tetragonal Ta2TcO7 (tantalum technetium oxide) (I-4m2)
functional: r2SCAN meta-GGA
cell volume per atom: 13 A^3/atom

Rb2PaNbS6 (Fm-3m)
functional: HSEsol
cell volume per atom: 25 A^3/atom

triclinic RuNbO5 (ruthenium niobium oxide) (P-1)
functional: HSE06+D3
cell volume per atom: 11 A^3/atom

monoclinic Sn2NbSiS6 (P21)
functional: r2SCAN+rVV10
cell volume per atom: 24 A^3/atom

monoclinic GaAlBN3 (P21)
functional: r2SCAN meta-GGA
cell volume per atom: 10 A^3/atom

monoclinic Au2RuO3 (gold ruthenium oxide) (Pm)
functional: r2SCAN meta-GGA
cell volume per atom: 13 A^3/atom

tetragonal intermetallic RuIrSn6 (P4/n)
functional: r2SCAN meta-GGA
cell volume per atom: 22 A^3/atom

monoclinic BaCr2Te4 (barium chromium telluride) (P21/m)
functional: r2SCAN meta-GGA
cell volume per atom: 33 A^3/atom

monoclinic SiP2O7 (silicon pyrophosphate) (C2/c), spin polarization neglected
functional: r2SCAN meta-GGA
cell volume per atom: 11 A^3/atom
experiment: SiP2O7 (P21/c): volume = 11.01 Å³/atom (diffraction)

tetragonal CrRuO4 (chromium ruthenium oxide) (I41md)
functional: HSE06 hybrid DFT
cell volume per atom: 10 A^3/atom

rhombohedral Cu3VS3 (copper vanadium sulfide) (R-3)
functional: r2SCAN+rVV10
cell volume per atom: 15 A^3/atom

monoclinic CuV8O20 (copper vanadium oxide) (P2/m)
functional: r2SCAN meta-GGA
cell volume per atom: 12 A^3/atom

orthorhombic AlHfBO5 (P212121)
functional: r2SCAN meta-GGA
cell volume per atom: 10 A^3/atom

tetragonal ThCr2Ge2 (thorium chromium germanide) (I4/mmm)
functional: DFT (PBEsol)
cell volume per atom: 18 A^3/atom

tetragonal Pt4Au5P (platinum gold phosphide) (P-42m)
functional: r2SCAN meta-GGA
cell volume per atom: 17 A^3/atom

Tl3FeI5 (P21/m)
functional: r2SCAN+U+rVV10
cell volume per atom: 37 A^3/atom

orthorhombic IrAsS3 (Pnma)
functional: r2SCAN meta-GGA
cell volume per atom: 22 A^3/atom

monoclinic Ba2BiCoO5 (barium bismuth cobalt oxide) (P21/c)
functional: r2SCAN+U
cell volume per atom: 17 A^3/atom

beta-iron monoboride (Pnma)
functional: r2SCAN meta-GGA
cell volume per atom: 8 A^3/atom
experiment: volume = 8.23 Å³/atom (300 K, diffraction)

monoclinic NbNi3Se5 (niobium nickel selenide) (C2/m)
functional: r2SCAN+rVV10
cell volume per atom: 18 A^3/atom

monoclinic intermetallic ScTi3Mn8 (C2/m)
functional: r2SCAN meta-GGA
cell volume per atom: 15 A^3/atom

cubic Ni3Si (trinickel silicide) (Pm-3m), spin polarization neglected
functional: r2SCAN meta-GGA
cell volume per atom: 10 A^3/atom

orthorhombic intermetallic WBi (Pnma)
functional: r2SCAN+rVV10
cell volume per atom: 22 A^3/atom

Li10MnFe6(AsO4)(PO4)7 (P1)
functional: r2SCAN+U
cell volume per atom: 10 A^3/atom

monoclinic Ti2CO2 (C2/c)
functional: r2SCAN+rVV10
cell volume per atom: 11 A^3/atom

ZrTaN3 (Cmcm)
functional: r2SCAN meta-GGA
cell volume per atom: 11 A^3/atom

Ni2SnRuO6 (Pmn21)
functional: r2SCAN+U+rVV10
cell volume per atom: 10 A^3/atom

Nb2VO5 (P1)
functional: r2SCAN+U
cell volume per atom: 12 A^3/atom

hexagonal ordered CrSe0.5S0.5 (P-6m2)
functional: r2SCAN meta-GGA
cell volume per atom: 17 A^3/atom

Mo3Si (I4/mcm)
functional: r2SCAN meta-GGA
cell volume per atom: 15 A^3/atom
experiment: Mo3Si (Pm-3n): volume = 14.58 Å³/atom (diffraction)

tetragonal PtSi2O6 (I4/mmm)
functional: r2SCAN meta-GGA
cell volume per atom: 16 A^3/atom

tetragonal intermetallic Ti2Ni2In (P4/mbm)
functional: r2SCAN meta-GGA
cell volume per atom: 15 A^3/atom